{"compound": "magnesium indium oxide MgIn5O8", "space_group": "#216", "method": "LAK", "computed electronic band gap [eV]": 0.00}
{"compound": "MnCo3", "space_group": "P4/mmm", "measured": "Co0.75Mn0.25 (alloy, Fm-3m): saturation moment per atom 0.5 μB (magnetisation)", "method": "DFT (PBEsol)", "net magnetic moment μ [Bohr magnetons per atom]": 1.93}
{"compound": "Si2CN4", "space_group": "Aea2", "system": "-4.5% biaxial strain in the (010) plane", "method": "GFN1-xTB (tight binding)", "mean atomic volume [A^3/atom]": 13.4}
{"compound": "cesium tin lead selenide Cs2SnPbSe6", "space_group": "#1", "system": "(001) in-plane biaxial strain of +2%", "method": "MN15", "computed electronic band gap [eV]": 2.61}
{"compound": "mercury zinc telluride Hg3Zn4Te7", "space_group": "#160", "system": "(0001) in-plane biaxial strain of -1.5%", "method": "MACE-MPA-0 (machine-learned potential)", "E_strained − E_unstrained [meV/atom]": 3.774, "mean biaxial stress (tension positive) [GPa]": -1.256}
{"compound": "intermetallic CrSn3", "space_group": "#139", "method": "HISS", "computed electronic band gap [eV]": 0.00}
{"compound": "intermetallic Pt8Zr", "space_group": "#139", "measured": "a = 8.411, c = 3.96 Å (polycrystal, X-ray diffraction at room temperature)", "method": "DFT (r2SCAN)", "ρ_calc [g/cm^3]": 19.34, "nearest-neighbor distance averaged over all atoms [Å]": 2.797, "unit-cell parameter a [Å]": 8.450, "lattice parameter c [Å]": 3.974, "average distance from the Zr site to its 12 nearest neighbors [Å]": 2.801}
{"compound": "TiNb3CN3", "space_group": "#156", "method": "DFT (r2SCAN)", "unit-cell parameter a [Å]": 3.051, "lattice parameter c [Å]": 10.65, "ρ_calc [g/cm^3]": 7.356, "nearest-neighbor distance averaged over all atoms [Å]": 2.177}